RhSn2 in I4/mcm was studied in r2SCAN+D4, where its lattice constant a equals 6.412 Å and its lattice constant c equals 5.686 Å. Experiment gives it a = 6.398, c = 5.643 Å (CuAl2 type, quenched from above 500 C).
Within OFR2, Heusler Pd2HfAl in Fm-3m is found to have a lattice constant a of 6.353 Å. In experiments on it, a = 6.376 Å (L2_1 Heusler, polycrystal, powder XRD).
Within r2SCAN+D3, C15 V2Zr in Fd-3m, No. 227 is found to have a lattice constant a of 7.356 Å. As measured, it has a = 7.445 Å (Cu2Mg type).
FeB-type hafnium monosilicide was studied in PBE, where its lattice constant a equals 6.900 Å and its lattice constant c equals 5.249 Å. Experiment gives it a = 6.889, b = 3.772, c = 5.223 Å (diffraction, on the paper's own axes).
Within PBE, tetragonal Rh2SnV in I4/mmm, No. 139 is found to have a lattice constant a of 4.081 Å. In experiments on it, a = 4.062, c = 7.291 Å (tetragonally distorted Heusler).
monoclinic Ba2O15P5Rb in Pc, No. 7 was studied in revPBE, where its lattice constant a equals 9.010 Å, its lattice constant b equals 7.589 Å, its lattice constant c equals 14.408 Å and its cell angle β equals 128.70 degrees.
orthorhombic indium(III) telluride (In2Te3) in Imm2, No. 44 was studied in BEEF-vdW, where its lattice constant a equals 4.490 Å, its lattice constant b equals 13.509 Å and its lattice constant c equals 6.426 Å.
cubic niobium nitride (NbN) in Fm-3m, No. 225 was studied in r2SCANh, where its lattice constant a equals 4.398 Å. Experiment gives it a = 4.391 Å (experiment quoted from Brauer).
witherite (BaCO3) in Pnma was studied in SCAN, where its lattice constant a equals 6.350 Å, its lattice constant b equals 5.320 Å and its lattice constant c equals 8.956 Å. In the lab, BaCO3 (Pnma) shows a = 6.428, b = 5.313, c = 8.896 Å (diffraction, on the paper's own axes).
tetragonal As2Na2OTi2 in I4/mmm, No. 139 was studied in r2SCANh, where its lattice constant a equals 4.062 Å and its lattice constant c equals 15.207 Å. When it is measured, a = 4.07, c = 15.288 Å.
Within r2SCAN, high-temperature Ge3Ru2 is found to have a lattice constant a of 5.738 Å and a lattice constant c of 9.281 Å. Measurements on it find a = 5.709 Å (tetragonal Ru2Si3 type, x-ray diffraction).
Within BLYP, BaV6O11 in P63/mmc is found to have a lattice constant a of 5.892 Å and a lattice constant c of 13.490 Å.
Within B3LYP, K2CuGa3Se6 in C2/c is found to have a lattice constant a of 11.288 Å, a lattice constant b of 11.340 Å, a lattice constant c of 21.245 Å and a cell angle β of 97.74 degrees.
Within vdW-DF2, weissbergite (thallium antimony sulfide) (remark: it relaxed far from the starting structure) is found to have a lattice constant a of 6.448 Å, a lattice constant b of 7.250 Å, a lattice constant c of 12.414 Å, a cell angle α of 106.79 degrees, a cell angle β of 95.44 degrees and a cell angle γ of 109.42 degrees. As measured, it has a = 6.123, b = 6.293, c = 11.838 Å (on the paper's own axes).
cubic Ga4Mn in Im-3m, No. 229 was studied in vdW-DF2, where its lattice constant a equals 5.804 Å. Measurements on it find a = 5.596 Å (cubic PtHg4 type, 300 K, powder X-ray diffraction).
wurtz-stannite CdCu2S4Si was studied in PBE+D3, where its lattice constant a equals 7.566 Å, its lattice constant b equals 6.398 Å and its lattice constant c equals 6.218 Å. Measurements on it find a = 7.609, b = 6.481, c = 6.249 Å (single crystal, 296 K, single-crystal XRD, on the paper's own axes).
delafossite AgInO2 in R-3m was studied in vdW-DF3-opt2, where its lattice constant a equals 3.299 Å and its lattice constant c equals 18.960 Å. As measured, it has a = 3.277, c = 18.887 Å (3-layer polytype, powder XRD).
Within vdW-DF2, C14 Laves phase NbFe2 in P63/mmc is found to have a lattice constant a of 4.884 Å and a lattice constant c of 8.076 Å. When it is measured, a = 4.82, c = 7.87 Å (Laves, phase within Nd-Fe-B magnet alloy).
Within RPBE, orthorhombic PRbSe6 in Pca21, No. 29 (remark: it relaxed far from the starting structure) is found to have a lattice constant a of 12.937 Å, a lattice constant b of 8.156 Å and a lattice constant c of 13.095 Å. In the lab, it shows a = 11.776, b = 6.858, c = 11.46 Å (293 K, diffraction, on the paper's own axes).
Within LAK, orthorhombic Ba2InSe5Y in Cmc21, No. 36 is found to have a lattice constant a of 4.337 Å, a lattice constant b of 19.301 Å and a lattice constant c of 13.646 Å. In the lab, it shows a = 4.252, b = 18.74, c = 13.271 Å (153 K, diffraction, on the paper's own axes).
Within PBE0, D88 pentatitanium trisilicide is found to have a lattice constant a of 7.406 Å and a lattice constant c of 5.090 Å. When it is measured, a = 7.429 Å (Mn5Si3 type).
Within HSE06, tetragonal yttrium phosphate is found to have a lattice constant a of 6.913 Å and a lattice constant c of 6.007 Å. As measured, YPO4 (I41/amd) has a = 6.88, c = 6.019 Å (xenotime (zircon-type) tetragonal, 300 K, powder XRD).
Within LDA, alpha-iron tetraphosphide is found to have a lattice constant a of 4.542 Å, a lattice constant b of 13.471 Å, a lattice constant c of 6.899 Å and a cell angle β of 101.51 degrees.
C15 YFe2 in Fd-3m was studied in PBE, where its lattice constant a equals 7.268 Å. As measured, it has a = 7.357 Å (Laves phase, X-ray powder diffraction).